DFT results

Task: estimate the PBEsol result for GaIn2As3 in P3m1.
Answer: ρ 5.489 g/cm3, mean nearest-neighbour distance 2.544 Å, lattice constant a 4.210 Å, c-axis length 20.66 Å and ⟨d$_{NN}$⟩ (In site, 4-fold coordination) 2.613 Å

Q: What does PBEsol give for ZrW3TiC5 in R3m (at 3 GPa)?
A: The relative change in volume ΔV/V$_0$ is -0.884 %.

Q: What does LDA give for an ultrathin sheet of ordered InTe$_{0.25}$Se$_{0.25}$S$_{0.5}$ (remark: doubtful)?
A: The ionization potential (IP) is 6.08 eV.

Task: estimate the PBEsol result for Pt2Si in P63/mmc.
Answer: ρ 15.90 g/cm3, mean nearest-neighbour distance 2.495 Å, lattice constant a 4.058 Å, c-axis length 6.124 Å and Pt-site bond distance averaged over the first neighbor shell 2.786 Å
Experiment gives Pt2Si (α, ZrH2 type, I4/mmm) a density of 15.196 g/cm³ (at 34 at.% Si, X-ray density).

Task: estimate the PBE result for AgAl$_3$ in Pm$\bar{3}$m (on the lattice of CuAl3) (remark: without LO-TO splitting).
Answer: highest Γ-point phonon frequency 332 cm^-1

Q: What does PBE give for TiSnS$_4$ in P$\bar{3}$m1?
A: The electron effective mass m* is 0.67 mₑ.

Q: What does PBEsol give for CaCeFe$_2$O$_6$ in R32 (at 2 GPa)?
A: The cell volume per atom is 10.5 Å3/atom.

Q: What does r2SCAN give for YInF$_6$ in P4/mmm (+1.5% biaxial strain in the (110) plane, other dimensions held)?
A: The computed lowest direct bandgap is 5.537 eV.

Task: estimate the mBJ result for trigonal Te.
Answer: computed band gap E$_g$ 0.17 eV
As measured, it has a band gap of 0.33 eV.

Q: What does TPSS give for SnS$_2$ in Fd$\bar{3}$m (remark: doubtful: it includes the strain energy of another functional's geometry)?
A: The formation enthalpy is -0.45 eV atom⁻¹.
Measurements on SnS2 (berndtite, P-3m1) find a formation enthalpy of -36.7 kcal/mol.

Task: estimate the r2SCAN result for Ba$_3$ZrTi$_2$O$_9$ in P4/mmm.
Answer: lattice constant a 4.084 Å, c-axis length 12.15 Å, ρ 6.085 g/cm3, mean nearest-neighbour distance 2.171 Å, min. Zr–1NN distance 2.042 Å and maximum first-shell bond length around zirconium 2.152 Å

Task: estimate the PBE result for Mg2C2O3S3 in C2.
Answer: B$_0$ 35 GPa

Task: estimate the MACE-MPA-0 (machine-learned potential) result for YPb2TaO6 in Pmm2.
Answer: frequency of the lowest Γ-point optical mode (negative values denote imaginary frequencies) -76.96 cm^-1

Task: estimate the PBE result for Ir$_2$PtNiSi$_4$ in Pm.
Answer: electronic DOS in a window of about ±0.2 eV centered on the Fermi energy 0.185 states/eV per atom

Task: estimate the SevenNet-0 (machine-learned potential) result for TiTaW2Mo4 in R-3m.
Answer: cell volume per atom 16.2 Å3/atom

Q: What does PBE give for TiVO$_4$ in Pc?
A: The cell volume per atom is 10.4 Å3/atom.

Task: estimate the LDA result for an ultrathin sheet of Ge (remark: doubtful).
Answer: electronic DOS in a window of about ±0.2 eV centered on the Fermi energy 0.101 states/eV per atom

Q: What does LDA give for Fe$_2$IrAl in P4/mmm?
A: The magnetic moment is 0.33 Bohr magnetons per atom.

Q: What does HSE06@PBE give for corundum-type In$_2$O$_3$ (+2% biaxial strain in the (11-20) plane, other dimensions held)?
A: The computed lowest direct bandgap is 2.365 eV.
Measurements on unstrained In2O3 (cubic, Ia-3) find a band gap of 2.8 eV.

Task: estimate the r2SCAN result for LaAu in Cmcm (remark: without LO-TO splitting).
Answer: highest Γ-point phonon frequency 122 cm^-1

Q: What does MS2 give for a sheet of WReS4 (+2% biaxial strain in its plane)?
A: The electronic DOS in a window of about ±0.2 eV centered on the Fermi energy is 0.521 states/eV per atom.

Task: estimate the PBEsol result for In$_2$GaPSb$_2$ in I$\bar{4}$m2 (+2% uniaxial strain along [001]).
Answer: frequency of the lowest Γ-point optical mode (negative values denote imaginary frequencies) 43.02 cm^-1

Q: What does GW (G0W0@PBE) give for LiZnP in F-43m (-1% biaxial strain in the (001) plane)?
A: The computed lowest direct bandgap is 2.289 eV.

Q: What does PBE give for Ni2AgSn in Fm-3m (+1.6% biaxial strain in the (111) plane)?
A: The lattice constant a is 6.236 Å, the ρ is 9.428 g/cm3, the mean nearest-neighbour distance is 2.644 Å, the min. Sn–1NN distance is 2.636 Å, the maximum first-shell bond length around tin is 2.721 Å and the strain along the (111) plane normal is -1.120 %.

Q: What does r2SCAN give for diamond cubic Si in Fd-3m (remark: without LO-TO splitting)?
A: The highest Γ-point phonon frequency is 518 cm^-1.
In the lab, it shows a highest zone-centre phonon of 15.56 THz (diamond, Raman spectroscopy).

Q: What does r2SCAN give for WFe2B3 in Amm2?
A: The electronic DOS in a window of about ±0.4 eV centered on the Fermi energy is 0.449 states/eV per atom, the electron spin polarization in an energy window around E$_F$ is -19.96 % and the max. atomic spin moment m$_s$ is 2.142 μB.

Task: estimate the AM05 result for BeCd2HgTe4 in Pm.
Answer: directionally averaged hole effective mass (harmonic mean) 0.155 mₑ

Task: estimate the r2SCAN result for HgZnSeTe in R3m (-1% biaxial strain in the (10-10) plane).
Answer: c-axis length 21.00 Å, ρ 6.844 g/cm3, mean nearest-neighbour distance 2.546 Å, min. Se–1NN distance 2.429 Å, maximum first-shell bond length around selenium 2.682 Å and strain along the (10$\bar{1}$0) plane normal 0.965 %

Q: What does SevenNet-l3i5 (machine-learned potential) give for LiIr$_2$Tl in P6$_3$/mmc?
A: The formation enthalpy is 0.19 eV atom⁻¹.

Q: What does PET-MAD-S 1.6+D3(BJ) (machine-learned potential) give for Cs2AgInCl6 double perovskite in Fm-3m?
A: The cell volume per atom is 28.5 Å3/atom.
Measurements on Cs2AgInCl6 (Fm-3m) find a volume of 28.68 Å³/atom (213 K, diffraction).

Task: estimate the LDA result for B1 LuS.
Answer: electronic DOS in a window of about ±0.2 eV centered on the Fermi energy 0.402 states/eV per atom and mean Fermi speed 9.820 10⁵ m/s

Q: What does PBEsol give for an ultrathin sheet of WReO$_6$ (-0.5% biaxial strain in its plane)?
A: The electronic DOS in a window of about ±0.2 eV centered on the Fermi energy is 0.233 states/eV per atom, the strain energy is 1.071 meV per atom and the mean in-plane stress (σ$_{xx}$ + σ$_{yy}$)/2 (negative in compression) is -1.739 N/m.